* rhombohedral GeTe, +1.5% shear, axes [1-100] and [11-20]: hybrid DFT (HSE06) calculated smallest direct gap 1.017 eV, total energy per atom referenced to zero strain 0.725 meV atom⁻¹, shearing stress (τ) 0.583 GPa
* corundum-type Mg4Ta2O9 in P-3c1: hybrid DFT (HSE06) calculated smallest direct gap 5.969 eV
* LaTaN2O in Fmmm, uniaxial [100] strain of +1.5%: hybrid DFT (HSE06) calculated smallest direct gap 1.643 eV, harmonic mean of the directional hole effective masses 2.289 mₑ, total energy per atom referenced to zero strain 3.052 meV atom⁻¹, applied uniaxial stress (σ > 0 for tension) 5.140 GPa [expt.: unstrained LaTaN2O (alloy, Imma): band gap 2.0 eV (optical measurement)]
* GeSe2 in Fdd2, +5.4% shear, axes [100] and [010]: hybrid DFT (HSE06) calculated smallest direct gap 2.503 eV [expt.: unstrained GeSe2 (P21/c): band gap 2.5 eV (crystalline)]
* SrAg2SiTe3Se in P1: hybrid DFT (HSE06) calculated smallest direct gap 0.730 eV, harmonic mean of the directional hole effective masses 0.294 mₑ
* α-CdP2, under biaxial strain of +1% in the (100) plane: MVS calculated smallest direct gap 1.939 eV [expt.: unstrained CdP2 (P43212): band gap 2.02 eV (single crystal, 293 K)]
* GaAl7P2As6 in Pm, +2% biaxial strain in the (100) plane, other dimensions held: hybrid DFT (HSE06) calculated smallest direct gap 2.048 eV, total energy per atom referenced to zero strain 9.480 meV atom⁻¹, average in-plane normal stress (+ tensile, − compressive) 3.474 GPa
* C10H10Cl2HgN6O2 in P-1, P = 3 GPa: r2SCAN+rVV10 calculated smallest direct gap 2.192 eV
* BaTl2MoWO8 in R3m: hybrid DFT (HSE06) calculated smallest direct gap 5.121 eV
* Mg2GeSn3O6 in Cm: HLE16 calculated smallest direct gap 2.918 eV
* tetragonal BaTiO3 in P4mm: DFT-LDA calculated smallest direct gap 2.107 eV [expt.: smallest direct gap 3.13 eV (tetragonal, single crystal, 298 K, from k^2 extrapolation, optical absorption edge)]
* NaCuC2 in P4/mmm: DFT (PBEsol) calculated smallest direct gap 0.973 eV